{"compound": "Zn2Mg2Sr", "space_group": "C2/m", "method": "r2SCAN", "atomic volume [Å³/atom]": 25.1}
{"compound": "AlCrP", "space_group": "I4mm", "method": "r2SCAN", "atomic volume [Å³/atom]": 12.2}
{"compound": "CuEr2B4O10", "space_group": "P21/c", "measured": "volume 8.94 Å³/atom (diffraction)", "method": "r²SCAN+U", "atomic volume [Å³/atom]": 8.9}
{"compound": "La7Ru2Ag2", "space_group": "Cmmm", "method": "r2SCAN", "atomic volume [Å³/atom]": 30.9}
{"compound": "YDyN2", "space_group": "P4/mmm", "method": "r2SCAN", "atomic volume [Å³/atom]": 14.6}
{"compound": "GeH3SBr3", "space_group": "Pc", "method": "r²SCAN+rVV10", "atomic volume [Å³/atom]": 22.0}
{"compound": "Ba2AtBrF2", "space_group": "P4mm", "method": "r²SCAN+rVV10", "atomic volume [Å³/atom]": 28.1}
{"compound": "Ag3Cu2Pd4", "space_group": "C2/m", "method": "r2SCAN", "atomic volume [Å³/atom]": 15.0}
{"compound": "Pt4Y3", "space_group": "R-3", "method": "r2SCAN", "atomic volume [Å³/atom]": 20.5}
{"compound": "PtNi4Sc", "space_group": "F-43m", "method": "r2SCAN", "atomic volume [Å³/atom]": 12.6}
{"compound": "CeTe2Br2", "space_group": "C2/m", "method": "r²SCAN+rVV10", "atomic volume [Å³/atom]": 35.0}
{"compound": "Pt5Pd5Cr2", "space_group": "C2/m", "method": "r2SCAN", "atomic volume [Å³/atom]": 14.8}
{"compound": "half-Heusler VRuSb", "space_group": "F-43m", "method": "r2SCAN", "atomic volume [Å³/atom]": 18.1}
{"compound": "ordered SrMg0.5Zn0.5Au", "space_group": "Ibam", "method": "r2SCAN", "atomic volume [Å³/atom]": 25.6}
{"compound": "ReRbO3S", "space_group": "P21/c", "measured": "volume 21.66 Å³/atom (diffraction)", "method": "r2SCAN", "atomic volume [Å³/atom]": 21.9}
{"compound": "Nb5Sc", "space_group": "Cmmm", "method": "r2SCAN", "atomic volume [Å³/atom]": 18.8}
{"compound": "TlDyS2", "space_group": "R-3m", "method": "r²SCAN+rVV10", "atomic volume [Å³/atom]": 25.6}
{"compound": "ScAg2Zn10", "space_group": "Fmmm", "method": "r2SCAN", "atomic volume [Å³/atom]": 15.6}
{"compound": "InAu6Ti2", "space_group": "C2/m", "method": "r2SCAN", "atomic volume [Å³/atom]": 17.5}
{"compound": "Ti2CoSi2", "space_group": "P4/mbm", "method": "r2SCAN", "atomic volume [Å³/atom]": 13.6}
{"compound": "Al7Ag2Sc3", "space_group": "R-3m", "method": "r2SCAN", "atomic volume [Å³/atom]": 17.8}
{"compound": "La2SbTe", "space_group": "Pmmn", "method": "r²SCAN+rVV10", "atomic volume [Å³/atom]": 34.3}
{"compound": "Ti2ZrCaO7", "space_group": "P-1", "method": "r2SCAN", "atomic volume [Å³/atom]": 11.5}
{"compound": "Ba3Sb2F", "space_group": "Cmcm", "method": "r²SCAN+rVV10", "atomic volume [Å³/atom]": 34.4}
{"compound": "NbAgBr6", "space_group": "R-3", "method": "r²SCAN+rVV10", "atomic volume [Å³/atom]": 28.0}
{"compound": "TlCuSc2S4", "space_group": "Cmcm", "method": "r2SCAN", "atomic volume [Å³/atom]": 20.5}
{"compound": "K3Ce2HfSe6", "space_group": "C2/m", "method": "r²SCAN+rVV10", "atomic volume [Å³/atom]": 28.9}
{"compound": "Mn5Nb4Zr", "space_group": "P4/mmm", "method": "r2SCAN", "atomic volume [Å³/atom]": 15.4}
{"compound": "Ag2Mg3Sr2", "space_group": "C2/m", "method": "r2SCAN", "atomic volume [Å³/atom]": 27.5}
{"compound": "Sn3GaAu4Sr2", "space_group": "P-4m2", "method": "r2SCAN", "atomic volume [Å³/atom]": 24.2}
{"compound": "C8H16CuIN2", "space_group": "C2221", "method": "r²SCAN+rVV10", "atomic volume [Å³/atom]": 9.7}
{"compound": "CsKZrS3", "space_group": "C2/c", "method": "r²SCAN+rVV10", "atomic volume [Å³/atom]": 31.0}